DFT results

Formula & Symmetry & System & experimental value & Theory & Result \\
\hline
wurtzite AlAs & P63mc & +1% biaxial strain in the (0001) plane & - & CHGNet 0.3.0 (machine-learned potential) & energy relative to the unstrained cell 0.853 meV/atom; mean in-plane stress, positive in tension 0.493 GPa \\
CoCdF4 & #88 & - & - & r2SCAN & largest spin moment on one atom 2.760 μB \\
Al4As3P & #215 & - & - & PBE+D3(BJ) & volume 22 Å³ per atom \\
Al2GaInN4 & #6 & - & - & mBJ & electron effective mass 0.28 electron masses \\
Fe2SeTe & C222 & - & - & RPBE & density of states within about 0.4 eV of the Fermi level 1.246 states/eV per atom; largest spin moment on one atom 2.585 μB \\
SnGeO4 & #30 & - & - & rigid-ion Morse (force field) & volume 11 Å³ per atom \\
Fe4DyLu & #216 & (001) plane strained biaxially by -1.2% & - & PBEsol & volume 14 Å³ per atom \\
nickelous oxide & #166 & - & bulk modulus = 173.7 GPa (298 K, Voigt-Reuss-Hill average of measured pseudocubic elastic constants) & PBEsol & bulk modulus 224 GPa \\